AuPd3 (R-3m) | SCAN | N(E) within ~0.2 eV of EF: 1.573 states/eV per atom | ⟨vF⟩: 2.706 10⁵ m/s
Ag2GeMnTe4 (I-42m) | LDA (remark: not the ground state) | N(E) within ~0.2 eV of EF: 0.451 states/eV per atom | spin polarization near the Fermi level: 21.55 % | maximum site-projected spin moment: 3.743 μ_B
Cu2MnSnTe4 (I-42m) | GGA-PBEsol | N(E) within ~0.2 eV of EF: 0.283 states/eV per atom | spin polarization near the Fermi level: 0.02 % | maximum site-projected spin moment: 3.813 μ_B
InGa2AlSe6 (R3) | GGA-PBE (remark: doubtful) | N(E) within ~0.2 eV of EF: 0.018 states/eV per atom
GeSiVZr (Pmm2) | GGA-PBEsol | N(E) within ~0.2 eV of EF: 0.550 states/eV per atom
hcp Mo | GGA-PBE | N(E) within ~0.2 eV of EF: 1.320 states/eV per atom | ⟨vF⟩: 5.088 10⁵ m/s
FeO3V (R3c) | GGA-PBEsol (remark: doubtful) | N(E) within ~0.2 eV of EF: 0.554 states/eV per atom | spin polarization near the Fermi level: -99.22 % | maximum site-projected spin moment: 3.591 μ_B
MoS2Te2W, two-dimensional crystal, +4.8% biaxial strain in its plane | optB88-vdW | N(E) within ~0.2 eV of EF: 0.328 states/eV per atom | elastic strain energy: 56.59 meV/atom | average in-plane stress (tensile positive): 4.871 N/m
ordered Hf0.5Zr0.5Si2 (Amm2) | GGA-PBE | N(E) within ~0.2 eV of EF: 0.234 states/eV per atom
B20 GeMn, +1.5% biaxial strain in the (001) plane | GGA-PBE | N(E) within ~0.2 eV of EF: 0.386 states/eV per atom | spin polarization near the Fermi level: -40.28 % | maximum site-projected spin moment: 2.353 μ_B; vs measured: unstrained GeMn (B20 cubic, P213): ordered moment = 1.83 μB (for Mn, 10 K, neutron powder diffraction)
C2Ge2Si3Sn (Pmm2), +2.4% biaxial strain in the (001) plane | PW91+SOC | N(E) within ~0.2 eV of EF: 0.212 states/eV per atom
Cd2Rh (P4/mmm), +0.8% biaxial strain in the (001) plane | r²SCAN | N(E) within ~0.2 eV of EF: 0.348 states/eV per atom | ⟨vF⟩: 7.676 10⁵ m/s
LaAg (Pm-3m) | r²SCAN | N(E) within ~0.2 eV of EF: 0.858 states/eV per atom | ⟨vF⟩: 5.292 10⁵ m/s
CuO4Zn3 (P3m1), on the lattice of CdZn3O4 | GGA-PBE | N(E) within ~0.2 eV of EF: 0.458 states/eV per atom | spin polarization near the Fermi level: -45.87 % | maximum site-projected spin moment: 0.331 μ_B
C3HfTa2 (P-3m1), -3.6% biaxial strain in the (0001) plane, other dimensions held | r²SCAN | N(E) within ~0.2 eV of EF: 0.255 states/eV per atom
In3Pd2 (P-3m1) | LAK | N(E) within ~0.2 eV of EF: 0.250 states/eV per atom